DFT results

DFT-PBEsol predicts that BaSrZr2O6 (space group P4/mmm) (at 4.5 GPa) has a volume of 14 Å3/atom.
DFT-PBE gives α-molybdenum diboride a volume of 9 Å3/atom. Measurements on MoB2 (P6/mmm) find a volume of 8.27 Å³/atom (diffraction).
rev-vdW-DF2 gives AsB2N (space group P-6m2) a volume of 13 Å3/atom.
DFT-PBE gives lautite (AsCuS) (biaxial ε∥ = -0.5%, (010) plane) a volume of 20 Å3/atom. Measurements on unstrained AsCuS (Pnma) find a volume of 19.37 Å³/atom (diffraction).
MACE-MPA-0 (machine-learned potential) gives GaN2Y (space group P3m1) (P = 3 GPa) a volume of 15 Å3/atom.
DFT-r2SCAN predicts that CsSb (space group F-43m) has a volume of 84 Å3/atom. As measured, CsSb (P212121) has a volume of 46.16 Å³/atom (diffraction).
DFT-PBE gives Ag6O5Pb (space group I4mm) a volume of 17 Å3/atom.
PET-OMat-S+D3(BJ) (machine-learned potential) gives vanadium(II) chloride (space group C2/m) (biaxial ε∥ = -2%, (001) plane) (remark: doubtful: it relaxed to a cell whose proportions differ from the given one's by over 8%) a volume of 20 Å3/atom.